Calculated properties

Ti$_6$NbN$_7$ (R$\bar{3}$m, rhombohedral), at 6 GPa by DFT-PBE -> average volume per atom 10 A^3/atom
PbGe2SeTe2 (P3m1) by DFT-r2SCAN -> average volume per atom 29 A^3/atom
elpasolite Cs$_2$NaInF$_6$ by PET-OMAD-S (machine-learned potential) -> average volume per atom 18 A^3/atom; vs measured: volume 17.65 Å³/atom (diffraction)
ReRu$_4$Ir$_3$ (P3m1, trigonal), -2% biaxial strain in the (11-20) plane by MACE-MPA-0 (machine-learned potential) -> average volume per atom 14 A^3/atom